crystal & space group & system & theory & remark & result & measured \\
\hline
rock-salt HfB & Fm-3m & - & revPBE & - & average volume per atom 14.3 A^3/atom & - \\
ordered TiSi0.5Ge0.5 & Pmmm & biaxial ε∥ = -0.75%, (001) plane & PBEsol & - & unit-cell parameter a 3.604 Å; lattice constant b 3.743 Å; length of lattice vector c 4.385 Å; density 5.516 g/cm³; average nearest-neighbor distance ⟨dNN⟩ 2.598 Å; min. Si–1NN distance 2.598 Å & - \\
HgTe & F-43m & at 3 GPa & PET-OMat-S (machine-learned potential) & without LO-TO splitting & maximum zone-center phonon frequency (no LO-TO splitting) 118 1/cm & HgTe (zinc blende, F-43m): highest zone-centre phonon 116 cm⁻¹ (film, 1.5 K, resonant Raman scattering) \\
Mn4CoGeC2 & Fmm2 & - & PBE & - & computed E_CBM − E_VBM over the mesh k-points only (may exceed the true Eg, taken as 0 if below 0.1 eV) 0.00 eV & - \\
IrCo & C2/m & - & MACE-MPA-0 (machine-learned potential) & - & enthalpy of formation 0.02 eV atom⁻¹ & - \\
MgY2NiCd & Cmmm & - & revPBE & - & enthalpy of formation -0.34 eV atom⁻¹ & - \\
2H-zinc sulphide & - & biaxial ε∥ = -1%, (10-10) plane & Stillinger-Weber (force field) & - & elastic strain energy 1.284 meV/atom; ⟨σ∥⟩ (tension positive) -1.101 GPa & - \\
InGa3AlSb5 & Imm2 & biaxial ε∥ = -2.4%, (001) plane & PBE & - & average volume per atom 30.5 A^3/atom & - \\
Au3Ge & Fm-3m & at 15 GPa & MACE-MPA-0 (machine-learned potential) & - & elastic stiffness constant C11 196.9 GPa; elastic stiffness constant C12 204.9 GPa; elastic stiffness constant C44 31.21 GPa & - \\
TaW2N3 & P-6m2 & - & PBEsol & - & average volume per atom 10.3 A^3/atom & - \\
ordered Cd0.5Hg0.5Te & P-4m2 & - & r²SCAN & - & average volume per atom 35.4 A^3/atom & - \\
Ta2VN3 & P-6m2 & - & PET-OMat-S (machine-learned potential) & - & B0 315 GPa & - \\
ordered TaGa0.5Al0.5 & Pmmm & - & SevenNet-0 (machine-learned potential) & doubtful: it relaxed to a cell whose proportions differ from the given one's by over 8%; without LO-TO splitting & maximum zone-center phonon frequency (no LO-TO splitting) 315 1/cm & - \\
ScGaAl2N4 & P-42m & +0.75% shear strain between [001] and [100] & GLLB-SC & doubtful & hole effective mass (harmonic mean over directions) 2.311 m₀ & - \\
Sc5Al2N7 & R-3m & +4.5% uniaxial strain along [11-20] & PBE & - & computed Eg^dir 1.342 eV & - \\
Cu3Al & P4/mmm & under uniaxial strain of -3% in the [001] direction & PBE & - & lowest q = 0 optical phonon frequency ν_opt (minus sign if imaginary) 147.7 1/cm & - \\